Mg$_3$Hf$_2$TiIr$_3$Al$_3$ (Imm2, no. 44) (ε$_{biax}$ = +1.5% in the (001) plane) was studied in GLLB-SC, where its theoretical direct band gap equals 1.658 eV.
Rb2Ca2PAs (#99) was studied in hybrid DFT (HSE06), where its theoretical direct band gap equals 2.305 eV.
Within DFT (PBEsol), CaPdF6 (Fm-3m) (+3% biaxial strain in the (111) plane) is found to have a theoretical direct band gap of 1.973 eV.
Ba$_2$InBiO$_6$ (R-3, no. 148) was studied in hybrid DFT (HSE06), where its theoretical direct band gap equals 1.487 eV.
Cd$_2$MgS$_2$Te (I-4m2, no. 119) was studied in r2SCAN+rVV10, where its theoretical direct band gap equals 1.443 eV.
Ga$_2$Al$_2$BP$_5$ (R3m, no. 160) ((10-10) plane strained biaxially by +1.5%, remaining dimensions unchanged) was studied in HSEsol, where its theoretical direct band gap equals 1.508 eV.
FeSi-type RuSi (P2$_1$3, no. 198) (ε_[001] = -3%, uniaxial) was studied in HISS, where its theoretical direct band gap equals 1.121 eV, its energy difference ΔE with respect to the unstrained lattice equals 10.56 meV atom⁻¹ and its uniaxial stress (+ tensile, − compressive) equals -9.278 GPa. As measured, unstrained RuSi (P213) has a band gap of 0.26 eV (electrical transport).
Within hybrid DFT (HSE06), Li2BeSnS4 (I-4) is found to have a theoretical direct band gap of 3.697 eV.
Within hybrid DFT (HSE06), Ga2C (P63/mmc) (remark: doubtful) is found to have a theoretical direct band gap of 2.197 eV.
cubic diamond (C) ((110) plane strained biaxially by +2.4%, remaining dimensions unchanged) was studied in CAM-B3LYP, where its theoretical direct band gap equals 9.543 eV, its energy difference ΔE with respect to the unstrained lattice equals 25.00 meV atom⁻¹ and its mean in-plane stress σ$_∥$ (positive = tensile) equals 28.78 GPa. Experimentally, unstrained C (diamond, Fd-3m) has a smallest direct gap of 7.4 eV (single crystal, 300 K, type IIa, optical).
AgNbO3 (R-3c) was studied in DFT (PBEsol), where its theoretical direct band gap equals 1.214 eV. Experiment gives AgNbO3 (Pbcm) a band gap of 2.8 eV (polycrystal, UV-vis absorption).
Within WC, 2H delafossite YCuO$_2$ is found to have a theoretical direct band gap of 2.741 eV.
Rb5AuO2Te (P4/mmm) (on the lattice of Rb5AgO2Te) was studied in HISS, where its theoretical direct band gap equals 2.830 eV.
Within WC, CsCu$_3$Se$_2$ (P-3m1, no. 164) is found to have a theoretical direct band gap of 1.439 eV.
Zn$_3$S$_2$Se (R3m, no. 160) (ε$_{biax}$ = +3% in the (0001) plane) was studied in DSH, where its theoretical direct band gap equals 3.202 eV.
Within hybrid DFT (HSE06), NaPSe$_3$ (C2/m, no. 12) is found to have a theoretical direct band gap of 2.398 eV.
CsLiZnO2 (P3m1) was studied in DD-r2SCANH, where its theoretical direct band gap equals 4.387 eV.
Within DD-RSH-CAM, BaSrAsI (R3m, no. 160) (ε$_{biax}$ = +0.8% in the (11-20) plane) is found to have a theoretical direct band gap of 2.585 eV.
Within hybrid DFT (HSE06), CsNO3 (Pmmn) (+1% biaxial strain in the (100) plane) is found to have a theoretical direct band gap of 5.213 eV.
Within DFT-LDA, ordered Mg$_{0.75}$Zn$_{0.25}$O (Pm-3m, no. 221) is found to have a theoretical direct band gap of 3.635 eV.
Within r2SCANh, PbSi$_3$O$_8$ (P2/m, no. 10) is found to have a theoretical direct band gap of 2.615 eV.
Within HISS, TiO2(B) (C2/m) (+1% uniaxial strain along [001]) is found to have a theoretical direct band gap of 5.363 eV. In experiments on unstrained TiO2 (anatase, I41/amd), the smallest direct gap is 3.5 eV.
AuIrS2 (R-3m) (+2% uniaxial strain along [0001], other dimensions held) was studied in RS-DDH, where its theoretical direct band gap equals 2.013 eV.
Within DD-r2SCANH, ordered Cd$_{0.5}$Mg$_{0.5}$S$_{0.75}$Se$_{0.25}$ (R3m, no. 160) is found to have a theoretical direct band gap of 3.492 eV.
Within DFT (r2SCAN), fluorite-type SrCl$_2$ (ε_[110] = -0.8%, uniaxial) is found to have a theoretical direct band gap of 5.982 eV. Experiment gives unstrained SrCl2 (Fm-3m) a band gap of 7.5 eV.
stannite-type Cu$_2$CdSiTe$_4$ (ε$_{biax}$ = +1% in the (001) plane) was studied in B3LYP+SOC, where its theoretical direct band gap equals 1.089 eV, its energy difference ΔE with respect to the unstrained lattice equals 1.077 meV atom⁻¹ and its mean in-plane stress σ$_∥$ (positive = tensile) equals 0.579 GPa.
CdSiF$_6$ (Fm-3m, no. 225) (at 16 GPa) was studied in AK13, where its theoretical direct band gap equals 8.764 eV.
Within rMS-RPBEl, MgCN$_2$ (R-3m, no. 166) is found to have a theoretical direct band gap of 5.040 eV.
Within evGW@r2SCAN, Cs$_2$LiAlCl$_6$ (Fm-3m, no. 225) (keeping the Cs$_2$LiScCl$_6$ lattice) is found to have a theoretical direct band gap of 7.442 eV.
Ga$_2$PbBr$_6$ (R3, no. 146) (ε$_{biax}$ = -4.5% in the (0001) plane) was studied in r2SCANh, where its theoretical direct band gap equals 3.750 eV.
Hf2PtNiGe2 (R3m) was studied in hybrid DFT (HSE06), where its theoretical direct band gap equals 1.787 eV.
Within HSEsol, Al$_3$BN$_2$P$_2$ (P-4m2, no. 115) is found to have a theoretical direct band gap of 1.146 eV.